Computed values

Mg3ZnS4 [P4/mmm, tetragonal] by WC → calculated band gap 0.97 eV
β-mercury sulfide by DFT-HSE06 → calculated band gap 0.46 eV [measured: HgS (F-43m): optical gap = 0.54 eV (film, absorption edge from transmission and reflection)]
YMnRuP2 [I-4m2, tetragonal] by DFT-HSE06 → calculated band gap 0.00 eV
ZrTiSe2S2 [P2/m] by HSE06+D3(BJ) → calculated band gap 0.24 eV